DFT results

When 1T-TaS2 is calculated with r2SCAN+rVV10, the D(E) averaged from about 0.2 eV below to about 0.2 eV above EF is 0.449 states/eV per atom and the average band velocity magnitude at EF is 5.795 10⁵ m/s.
When GaB3N2P2 (Pmm2, No. 25) (2 GPa) is calculated with GLLB-SC, the calculated smallest direct gap is 2.081 eV.
When KLaHfPbO6 (F-43m, No. 216) is calculated with MACE-MPA-0 (machine-learned potential) (remark: without LO-TO splitting), the ω_max(Γ) is 774 1/cm.
When In2SeS (R3m, No. 160) (under uniaxial strain of +1.5% in the [0001] direction, other dimensions fixed) is calculated with DFT-LDA, the lowest zone-centre optic mode frequency (negative when imaginary) is 42.32 1/cm.
We ran GGA-PBEsol on the tin iron niobium oxide Sn2FeNbO6 (P4/mmm, No. 123) (3 GPa) and found that its magnetic moment is 0.25 Bohr magnetons per atom.
When SbAlP2 (P-4m2, No. 115) is calculated with PET-OMat-S (machine-learned potential), the volume is 25.2 Å^3/atom.
When Pt3Ni5Ge3Si5 (Pm, No. 6) ((001)-plane biaxial strain: +0.5%) is calculated with BLYP, the calculated E_gap is 0.00 eV.
When Mn2TeSe (R-3m) (+3% shear strain between [11-20] and [0001]) is calculated with MACE-MPA-0 (machine-learned potential), the elastic strain energy is 1.951 meV atom⁻¹ and the shear component of the stress tensor is 0.948 GPa.
When the Mn-Fe-Pt compound Mn2FePt (P4/mmm, No. 123) is calculated with GGA-PBE, the mass density is 11.48 g cm⁻³, the mean NN distance is 2.544 Å, the unit cell dimension a is 2.845 Å, the lattice parameter c is 12.89 Å and the average distance from the Pt site to its 8 nearest neighbors is 2.707 Å.
When a two-dimensional crystal of hafnium titanium tin sulfide Hf4TiSnS12 is calculated with HSEsol, the CBM depth below vacuum is 5.65 eV.
We ran GGA-PBE on GeSnO2 (Pma2, No. 28) and found that its calculated E_gap is 1.78 eV.
We ran PET-OMAD-S (machine-learned potential) on the scandium indium nitride ScInN2 (R-3m, No. 166) and found that its stiffness matrix element C44 is 82.29 GPa.
When YLuO3 (R32) is calculated with SCAN, the calculated E_gap is 4.75 eV.
When the scandium tantalum niobium nitride Sc2TaNbN4 (P3m1, No. 156) (2.5 GPa) is calculated with PET-MAD-S 1.6 (machine-learned potential), the volume is 10.7 Å^3/atom.
We ran PET-OMat-S (machine-learned potential) on Y2VPO8 (I-4m2) (-3% biaxial strain in the (001) plane) and found that its volume is 12.5 Å^3/atom.
We ran PET-OMAD-S (machine-learned potential) on the tantalum niobium carbide TaNbC (P3m1, No. 156) (-1.2% uniaxial strain parallel to [1-100]) and found that its elastic strain energy is 1.837 meV atom⁻¹ and its σ (uniaxial, tension positive) is -3.151 GPa.
In the lab, ZnS (10-layer polytype, P63mc) shows a volume of 19.76 Å³/atom (diffraction). We ran GGA-PBEsol on the zinc sulfide ZnS (P63/mmc, No. 194) and found that its volume is 22.8 Å^3/atom.
When the tungsten molybdenum oxide W2MoO9 (P-3m1, No. 164) ((11-20)-plane biaxial strain: +2.4%) is calculated with GGA-PBEsol, the elastic strain energy is 17.81 meV atom⁻¹ and the mean in-plane stress σ∥ (positive = tensile) is 8.731 GPa.
We ran PBE+D3(BJ) on the cesium lithium germanide Cs3LiGe4 (Pnma, No. 62) (remark: doubtful) and found that its electron band mass is 0.39 m₀.
When the indium gallium antimonide InGa4Sb5 (I-4m2, No. 119) is calculated with revPBE+D3(BJ), the enthalpy of formation is -0.06 eV per atom.
We ran GGA-PBEsol on InAl3N3As (P3m1, No. 156) and found that its enthalpy of formation is -0.60 eV per atom.
When the cadmium mercury zinc sulfide CdHgZn2S4 (P3m1, No. 156) is calculated with SevenNet-0 (machine-learned potential), the lowest zone-centre optic mode frequency (negative when imaginary) is 31.77 1/cm.
We ran PET-OMAD-S (machine-learned potential) on the magnesium indium vanadium oxide Mg2InVO6 (Cc, No. 9) and found that its modulus of rigidity (Hill average) is 33.08 GPa, its isotropic Young's modulus in the Voigt–Reuss–Hill (VRH) scheme is 89.46 GPa, its ν_VRH is 0.352, its speed of sound (longitudinal, polycrystalline) is 5.782 km/s, its transverse elastic wave velocity in the polycrystal is 2.763 km/s and its θD from the mean sound velocity is 405.3 K.
When SrCaHg4Bi4 (P2/m) (on the lattice of SrCaCd4Bi4) is calculated with GGA-PBEsol, the mean NN distance is 2.939 Å and the avg. 1NN shell distance (Hg site) is 3.181 Å.
In experiments on CrN (Fm-3m), the bulk modulus is 257 GPa (powder, 300 K, synchrotron X-ray diffraction in a large-volume press). When rock-salt CrN (Fm-3m) is calculated with PET-OMat-S (machine-learned potential) (remark: not the ground state), the K0 is 201 GPa.
When VW2NbS8 (Pmm2) (+1.5% biaxial strain in the (010) plane, other dimensions held) is calculated with PBE+D3(BJ), the elastic strain energy is 6.008 meV atom⁻¹ and the mean in-plane stress σ∥ (positive = tensile) is 3.685 GPa.
We ran GGA-PBE on Mg2AsCl (R3m, No. 160) (2 GPa) and found that its lowest zone-centre optic mode frequency (negative when imaginary) is 60.32 1/cm.
We ran GGA-PBEsol on the lanthanum cerium hydride LaCeH6 (R-3m, No. 166) ((11-20)-plane biaxial strain: -3.6%) and found that its lattice parameter c is 18.17 Å, its mass density is 6.213 g cm⁻³, its mean NN distance is 2.218 Å, its shortest H nearest-neighbour distance is 2.179 Å, its longest H–neighbour distance in the first coordination sphere is 2.745 Å and its ε⊥ (normal to the (11-20) plane) is 2.455 %.
When a two-dimensional crystal of gold gallium bromide AuGaBr4 (keeping the AgGaBr4 lattice) is calculated with GGA-PBE (remark: doubtful), the hole effective mass (harmonic mean over directions) is 2.190 m₀.
We ran RPBE on the calcium zirconium tin carbide Ca3Zr3Sn2C2 (P-4m2, No. 115) and found that its D(E) averaged from about 0.2 eV below to about 0.2 eV above EF is 0.550 states/eV per atom.
When unstrained MgRuSn4 (I4/mcm) is measured, the volume is 21.21 Å³/atom (diffraction). When the Mg-Ru-Sn compound MgRuSn4 (I4/mcm, No. 140) ((001)-plane biaxial strain: +2.4%) is calculated with PET-OMat-S (machine-learned potential), the volume is 23.1 Å^3/atom.
When KLiTa2O6 (R3) (+1.5% biaxial strain in the (0001) plane, other dimensions held) is calculated with r²SCAN, the elastic strain energy is 3.156 meV atom⁻¹ and the mean in-plane stress σ∥ (positive = tensile) is 3.256 GPa.